We ran PET-OMat-S+D3(BJ) (machine-learned potential) on Zr2N2S in P-3m1, no. 164 (biaxially strained by -1.2% in the (11-20) plane) and found that its volume is 14.1 Å³/atom. As measured, unstrained Zr2N2S (P-3m1) has a volume of 14.43 Å³/atom (diffraction).

We ran DFT-LDA on B2 NiMn in Pm-3m and found that its volume is 11.4 Å³/atom. In the lab, it shows a volume of 13.23 Å³/atom (diffraction).

We ran DFT (PBE) on TaNbP2 in Imm2, no. 44 (ε = +1% along [100], all other strain components zero) (remark: doubtful: the k-mesh, or the interpolation on it, may be too coarse) and found that its lowest optical phonon at the zone centre (negative if imaginary) is 154.7 cm⁻¹.

When MgZnO2 in P3m1, no. 156 (ordered P3m1 structure with 33% unlike-atom pairs) is calculated with PBEsol+D3, the energy of formation is -2.16 eV/atom.

We ran DFT (PBEsol) on η-AuSn4 in Ccce, no. 68 (biaxially strained by +1% in the (001) plane) and found that its volume is 25.0 Å³/atom. Experiment gives unstrained AuSn4 (Aea2) a volume of 24.84 Å³/atom (diffraction).

When a two-dimensional crystal of Bi2As2SeTe2S3 is calculated with PBE+D4, the ionization energy is 4.99 eV.

When TaTiO4 in P-421m, no. 113 is calculated with DFT (PBEsol), the density is 7.268 g/cm³, the mean distance to the nearest neighbour is 1.986 Å, the lattice constant a is 4.721 Å, the lattice constant c is 6.002 Å and the mean distance from the Ti site to its 6 nearest neighbours is 2.014 Å.

When Y4P2Te3 in P-6m2, no. 187 is calculated with MACE-MPA-0 (machine-learned potential), the energy of formation is -0.87 eV/atom.